First-principles data

Formula	Space group	Theory	Remark	Volume per atom [Å³/atom]	experiment
Ta$_{2}$B	I4/mcm	r2SCAN	-	13.6	volume = 13.56 Å³/atom (diffraction)
InGa3Te4	I-42m	r2SCAN	-	29.9	-
Bi$_{3}$Pd$_{2}$Pt	R$\bar{3}$c	PET-OMAD-S (machine-learned potential)	-	22.2	-
ordered Mg$_{0.5}$Zn$_{0.5}$Te	P3m1	PBEsol	-	30.6	-
YI3	R-3	LDA	-	38.6	volume = 42.23 Å³/atom (293 K, diffraction)
wurtzite BP	P63mc	PET-OMat-S (machine-learned potential)	-	11.8	BP (F-43m): volume = 11.68 Å³/atom (diffraction)
ordered Na$_{0.5}$Li$_{0.5}$H	P4/mmm	PBE	-	11.4	-
Ta3SbO8F4	Fmmm	PBEsol	-	14.9	-
MoNbAs$_{4}$	P1	PET-OMAD-S (machine-learned potential)	-	17.2	-
NaAgCl2	Pmmn	PBEsol	-	21.0	-
zinc-blende GaP	F-43m	PET-MAD-S 1.6+D3(BJ) (machine-learned potential)	-	19.9	volume = 20.24 Å³/atom (diffraction)
ZrN	Immm	PBEsol	-	11.8	ZrN (Fm-3m): volume = 11.99 Å³/atom (diffraction)
HfZrBr4Cl4	P2	optB88-vdW	-	29.8	-
Si3Ge5	P-43m	PET-MAD-S 1.6 (machine-learned potential)	-	21.8	-
HgCaAs	P$\bar{6}$2m	PET-OMAD-S (machine-learned potential)	-	23.3	-
rock-salt NaF	Fm-3m	PBEsol	-	12.4	volume = 12.44 Å³/atom (303 K, diffraction)
NaLiB2O4	Pc	SevenNet-l3i5 (machine-learned potential)	-	11.2	-
Ti$_{2}$Zr$_{2}$HfN$_{5}$	I4/mmm	PBE	-	11.2	-
NiMo	P4/nmm	EAM (force field)	doubtful: it relaxed to a cell whose proportions differ from the given one's by over 8%	13.8	-
W$_{5}$Nb$_{3}$	Im$\bar{3}$m	PBE	-	16.8	-
Cr$_{2}$BiAgO$_{8}$	I$\bar{4}$	rVV10+U	-	12.9	volume = 12.94 Å³/atom (diffraction)
CdMgSSe	P3m1	r2SCAN	-	25.8	-
In$_{2}$Ga$_{2}$BAlAs$_{6}$	Cm	PBEsol	-	22.6	-
Al$_{2}$Ga$_{4}$P$_{3}$SbAs$_{2}$	Cm	MACE-MPA-0 (machine-learned potential)	-	23.2	-